Calculated properties

InAlS3 (P31c) / r2SCAN+rVV10 / calculated bandgap 2.3 eV
Ni5Mo9O32 (P2) / r2SCAN+U+rVV10 / calculated bandgap 2.1 eV
Cs2GeSb2 (C2/c) / HSE06 / calculated bandgap 1.1 eV
4H-indium nitride (P63mc), start: HSE06 / GW (G₀W₀@HSE06) / calculated bandgap 0.8 eV [observed: InN (wurtzite, P63mc): band gap = 0.69 eV (0 K)]
SiAs2O7 (P21) / DD-r2SCANH with spin-orbit coupling / calculated bandgap 7.4 eV
Cs2KYH6 (R-3m) / HSE06 / calculated bandgap 4.1 eV
Zr2GeTe2 (P-3c1) / HSE06 / calculated bandgap 0.0 eV
CaTi4Sn3O12 (I4mm) / HSE06 / calculated bandgap 2.1 eV
SrBiMgSbO6 (R3) / HSE06 / calculated bandgap 4.3 eV
Ca15Zn4GeO20 (P1) / r2SCANh / calculated bandgap 3.5 eV
CaCo2O4 (I41/a) / r2SCAN+U / calculated bandgap 1.7 eV
chalcopyrite CuBS2 / HSE06 / calculated bandgap 2.7 eV [observed: optical gap = 3.61 eV (at an unstated temperature, by diffuse reflectance, on a powder)]
Cs4ZnSe4 (P21/m) / r2SCAN+rVV10 / calculated bandgap 1.9 eV
CaHf4N6 (C2) / r2SCAN / calculated bandgap 0.9 eV
Hf7SnO16 (P1) / r2SCAN / calculated bandgap 4.1 eV
pyrochlore gadolinium titanate / r2SCAN / calculated bandgap 3.2 eV [observed: band gap = 3.5 eV (cubic pyrochlore)]